DFT results

With B3LYP, we obtain for w-boron nitride (space group P6_3mc) a theoretical smallest direct gap of 10.47 eV. Measurements on BN (hexagonal (layered), P63/mmc) find a smallest direct gap of 6.42 eV (film, 300 K, photocurrent excitation spectroscopy).
Calculations on ordered PbSnS0.5Se1.5 (space group Pmm2) (+1.5% axial strain in the [010] direction) with r2SCAN yield an energy relative to the unstrained cell of 2.339 meV/atom and a uniaxial stress, positive in tension of 1.725 GPa.